{"compound": "Li8SnO6", "space_group": "R-3", "system": "+1% biaxial strain in the (10-10) plane", "method": "PET-OMat-S (machine-learned potential)", "atomic volume [Å^3/atom]": 9.1, "measured": "unstrained Li8SnO6 (R-3): volume 8.77 Å³/atom (diffraction)"}
{"compound": "gallium tantalate", "space_group": "Cmc21", "method": "SevenNet-l3i5 (machine-learned potential)", "atomic volume [Å^3/atom]": 12.9}
{"compound": "GeSi7", "space_group": "Pmm2", "system": "at 4 GPa", "method": "PET-OMat-S (machine-learned potential)", "atomic volume [Å^3/atom]": 19.9}
{"compound": "Pt2GeSi", "space_group": "Pmn21", "system": "-0.75% uniaxial strain along [010]", "method": "PET-OMat-S (machine-learned potential)", "atomic volume [Å^3/atom]": 16.0}
{"compound": "tetragonal perovskite strontium zirconate", "method": "SevenNet-0 (machine-learned potential)", "atomic volume [Å^3/atom]": 14.4, "measured": "SrZrO3 (Pnma): volume 13.79 Å³/atom (diffraction)"}
{"compound": "Sn2GeSi7", "space_group": "R3m", "system": "+1.5% biaxial strain in the (0001) plane", "method": "DFT (PBEsol)", "atomic volume [Å^3/atom]": 23.4}
{"compound": "cubic ruthenium ditelluride", "system": "+1% biaxial strain in the (001) plane", "method": "PET-OMat-S (machine-learned potential)", "atomic volume [Å^3/atom]": 22.8, "measured": "unstrained RuTe2 (Pa-3): volume 21.75 Å³/atom (diffraction)"}
{"compound": "Cu2Co3Pt", "space_group": "Cmmm", "method": "SevenNet-0 (machine-learned potential)", "atomic volume [Å^3/atom]": 12.4}
{"compound": "AlAgCu2", "space_group": "P2/m", "method": "DFT (PBE)", "atomic volume [Å^3/atom]": 14.3}
{"compound": "PtCu", "space_group": "Cmmm", "system": "at 12 GPa", "method": "WC", "atomic volume [Å^3/atom]": 13.0}
{"compound": "CoAg", "space_group": "P-6m2", "system": "spins ferromagnetic", "method": "revPBE", "atomic volume [Å^3/atom]": 15.0}
{"compound": "V3PdCu3In", "space_group": "P4mm", "method": "DFT (PBEsol)", "atomic volume [Å^3/atom]": 13.6}